First-principles data

Compound & Space group & System & Method & Result & experimental value \\
\hline
BaH$_4$O$_2$Br$_2$ & C2/m, no. 12 & - & DD-RSH-CAM & calculated smallest direct gap 8.401 eV & - \\
MgZrSe$_2$ & P6$_3$/mmc, no. 194 & - & r²SCANh & calculated smallest direct gap 1.471 eV & - \\
Hf$_3$SiO$_8$ & I-42m, no. 121 & - & MS-PBEl & calculated smallest direct gap 5.135 eV & - \\
Pb5Mg2Se2Te5 & R3m & +1% biaxial strain in the (0001) plane & DFT-HSE06 & calculated smallest direct gap 0.971 eV; energy relative to the unstrained cell 1.330 meV/atom; mean in-plane stress, positive in tension 0.703 GPa & - \\
Bi2OS2 & P4/nmm & at 4 GPa & DD-r²SCANH & calculated smallest direct gap 1.193 eV & Bi2OS2 (P4/nmm): optical gap 0.99 eV (from a Tauc plot that assumes a direct transition, at an unstated temperature, by diffuse reflectance, on a powder) \\
Ag2BiGaS4 & I-42m & - & CAM-B3LYP & calculated smallest direct gap 4.394 eV & - \\
TlInF2 & Amm2 & - & DFT-HSE06 & calculated smallest direct gap 2.311 eV & - \\
B$_7$NP$_6$ & I-4m2, no. 119 & (001) biaxial strain, ε$_∥$ = +3%, ε$_⊥$ = 0 & DFT-r2SCAN & calculated smallest direct gap 0.844 eV & - \\